Task: estimate the SOGGA11 result for orthorhombic LaY2ScP4 (space group No. 74).
Answer: formation energy per atom -1.81 eV atom⁻¹

In the lab, unstrained UCdO4 (Cmmm) shows a volume of 14.09 Å³/atom (diffraction).
Q: What does PET-MAD-S 1.6 (machine-learned potential) give for β-UCdO4 (+1.6% uniaxial strain along [001])?
A: The volume per atom is 14.3 A^3/atom.

Task: estimate the PET-OMat-S (machine-learned potential) result for orthorhombic Cd3PbSe2Te2 (space group No. 42) (remark: without LO-TO splitting).
Answer: highest-frequency Γ mode without LO–TO splitting 164 cm-1

Q: What does r2SCAN give for monoclinic InLuGe2O7 (space group No. 12)?
A: The electron effective mass is 0.35 m0.